When tetragonal lithium tungstate in I4̄, No. 82 (non-spin-polarized) is calculated with PBE, the V/N is 14.1 Å3/atom. Experiment gives Li2WO4 (C2/c) a volume of 10.36 Å³/atom (diffraction). When monoclinic manganese ferrite in Cm, No. 8 is calculated with r2SCAN+U, the V/N is 11.0 Å3/atom. Experimentally, MnFe2O4 (Fd-3m) has a volume of 10.96 Å³/atom (diffraction). We ran PBE on tetragonal CeOs₄B₄ in P4₂/n, No. 86 and found that its V/N is 12.8 Å3/atom. When K2ZnI4 in Cmcm is calculated with r2SCAN+rVV10, the V/N is 43.7 Å3/atom. When monoclinic CoRe₂O₈ in C2/m, No. 12 is calculated with r2SCAN+rVV10, the V/N is 14.2 Å3/atom. We ran r2SCAN+rVV10 on monoclinic Li₂SiTeO₆ in C2, No. 5 and found that its V/N is 10.0 Å3/atom. We ran r2SCAN+rVV10 on monoclinic PtIn₂Se₄ in C2/m, No. 12 and found that its V/N is 26.0 Å3/atom. We ran HSEsol on orthorhombic cesium lead bromide in Cmcm, No. 63 and found that its V/N is 40.8 Å3/atom. In experiments on CsPbBr3 (Pnma), the volume is 39.83 Å³/atom (diffraction). We ran PBE on cubic GdPtCu₄ in F4̄3m, No. 216 and found that its V/N is 14.9 Å3/atom. We ran r2SCAN+rVV10 on rhombohedral He₂NiO₂ in R3̄m, No. 166 and found that its V/N is 12.3 Å3/atom. We ran r²SCAN on CsAg2F7 in C2/c and found that its V/N is 17.7 Å3/atom. When hexagonal BaAgAs in P6̄m2, No. 187 is calculated with HSE06, the V/N is 28.1 Å3/atom. Measurements on BaAgAs (P63/mmc) find a volume of 27.32 Å³/atom (diffraction).